compound  space group  system  theory  remark  result  lab value
HfO2  P42/nmc  -  r2SCAN  -  cell volume per atom 11.1 Å³ per atom  HfO2 (P21/c): volume 11.53 Å³/atom (diffraction)
FeNbO4  P2_12_12, #18  -  r2SCAN+U  -  rigidity modulus 78 GPa; Young's modulus 208 GPa  -
VW4Mo4  Fmmm, #69  -  r2SCAN  -  rigidity modulus 137 GPa; Young's modulus 354 GPa  -
NaCaCu2H6  Fm-3m, #225  -  r2SCAN  -  heat of formation -0.25 eV/atom  -
PbS5  P21/m  -  evGW0  -  calculated band gap 0.94 eV  -
SiB2S3  R-3m  -  r2SCAN  -  volumetric mass density 1.23 g/cc; decomposition energy (negative if stable) 30 meV per atom; cohesive energy E_c 4.87 eV/atom; N(E_F) 0.38 per eV per atom  -
Re5Al3  P4/nmm  -  Meep, on r2SCAN  -  wire grid polarizer contrast ratio at 248 nm 34.0 dB; wire-grid transmittance T at λ = 248 nm 50 %  -
ReRuB4  Pmma  -  r2SCAN  -  volumetric mass density 10.22 g/cc; decomposition energy (negative if stable) 8 meV per atom; cohesive energy E_c 6.83 eV/atom; N(E_F) 0.16 per eV per atom  -
Cr3TiO6  P1, #1  -  r2SCAN+U  -  volumetric mass density 4.99 g/cc; decomposition energy (negative if stable) 19 meV per atom  -
MgSe  Cmcm, #63  -  r2SCAN+rVV10  -  volumetric mass density 3.89 g/cc; decomposition energy (negative if stable) 60 meV per atom; cohesive energy E_c 3.67 eV/atom  MgSe (phase not stated): cohesive energy 662 kJ/mol (heats of formation); MgSe (rock salt, Fm-3m): density 4.2 g/cm³
CuMoO4-III  P-1, #2  -  Boltzmann equation in r2SCAN+U  without scattering by spins  ratio of maximum to minimum directional lattice thermal conductivity at room temperature from the Boltzmann transport equation with r2SCAN+U 3.64; r2SCAN+U BTE phonon thermal conductivity κ_ph in the direction of poorest heat conduction at room temperature 2.27 W/(m·K); orientation-averaged phonon thermal conductivity at room temperature from r²SCAN+U Boltzmann transport calculations 5.82 W/(m·K)  -
Sr4LaIr  I4/m, #87  -  r2SCAN  -  volumetric mass density 4.14 g/cc; decomposition energy (negative if stable) 14 meV per atom; cohesive energy E_c 3.29 eV/atom; N(E_F) 0.78 per eV per atom  -
Hf3Co2Cu2Sb4  P-4m2, #115  -  r2SCAN  -  total magnetic moment per atom 0.00 Bohr magnetons per atom  -
CoSbSe  P2_13, #198  -  r2SCAN  -  rigidity modulus 85 GPa; Young's modulus 202 GPa  -
SrClF5  P-1, #2  -  PBE0  -  static k value 6.2  -
Al2H3F3  P1  (111) surface  r2SCAN  -  E_surf 0.87 J/m2  -
SnWO4  I41/a  -  r2SCAN  -  calculated band gap 2.53 eV  SnWO4 (β, P213): band gap 2.7 eV (approximate)
V2SiO4  Fd-3m, #227  temperature: 300  Boltzmann equation in r2SCAN+U  -  mean relative phonon linewidth at room temperature (BTE, r2SCAN+U) 0.69 %; relative contribution of phonon coherences to the lattice thermal conductivity at room temperature (BTE, r2SCAN+U) 1.65 %  -
TaCoSi  F-43m, #216  temperature: 600, bands: hse06, carriers: holes, doping: 19  strained cells' levels (r2SCAN, without spin-orbit coupling)  -  hole deformation potential Ξ_h 2.1 eV  -
CaThV2O8  I-4  temperature: 300  Boltzmann equation in r2SCAN+U  -  r2SCAN+U direction-averaged lattice thermal conductivity κ_L at room temperature 2.56 W/(m·K); r2SCAN+U BTE phonon thermal conductivity κ_ph in the direction of poorest heat conduction at room temperature 2.30 W/(m·K); ratio of maximum to minimum directional lattice thermal conductivity at room temperature from the Boltzmann transport equation with r2SCAN+U 1.17; mean fractional phonon linewidth ⟨Γ/ω⟩ at room temperature from r²SCAN+U 2.1 %  -
CrN(10-11) surface  P-6m2, #187  -  r2SCAN  -  E_surf 1.74 J/m2  -
Sc5CN4  I4/m, #87  -  r2SCAN with the coupling to phonons  -  r2SCAN electronic specific heat coefficient γ, including any spin-orbit correction 8.14 mJ/(mol K²)  -
Tm11S14  P-1, #2  -  r2SCAN  4f moments left out  total magnetic moment per atom 0.00 Bohr magnetons per atom  -
Rb3Sc(BO3)2  Fd-3m, #227  -  DD-r2SCANH with spin-orbit coupling  -  calculated band gap 4.82 eV  -
orthorhombic ZnGeN2  -  -  G0W0 with spin-orbit coupling  -  calculated band gap 3.40 eV  band gap 3.4 eV (vapor-liquid-solid grown, photoluminescence)
W2SiSe2S4  P-3m1, #164  temperature: 300  r2SCAN+rVV10  -  highest principal lattice thermal conductivity (LTC) at room temperature from an r2SCAN phonon BTE calculation 66.81 W/(m·K); κ_L (avg., isotopically pure, 300 K, r2SCAN-BTE) 47.60 W/(m·K); fractional four-phonon contribution to the inverse lifetime of heat-carrying phonons at room temperature from Boltzmann transport theory at the r2SCAN level 3.0 %; mean free path above which phonons carry half of the heat at room temperature (Boltzmann transport, r²SCAN) 175.7 nm; κ_ph,a (300 K, r2SCAN BTE) 66.81 W/(m·K); phonon thermal conductivity along b at room temperature from r²SCAN Boltzmann transport calculations 66.81 W/(m·K)  -
Pr3Os4Ge13  Pm-3n, #223  -  r2SCAN  -  rigidity modulus 68 GPa; Young's modulus 171 GPa  -
Cd5SeS4  R3m  -  r2SCAN+rVV10  -  heat of formation -0.77 eV/atom  -
Mo2Os2N  P-6m2, #187  -  vdW-DF-cx  -  cell volume per atom 12.6 Å³ per atom  -
KTe2  Pmma, #51  -  r2SCAN+rVV10  without spin-orbit coupling  calculated band gap 0.00 eV  -
CoSbS  P213  -  r2SCAN+rVV10 with the gap of HSE06, with independent particles  -  film extinction coefficient at 248 nm 2.69; film refractive index at 248 nm 2.52  -
Hf3TeSe5  P31m, #157  -  r2SCAN+D4  -  heat of formation -1.45 eV/atom  -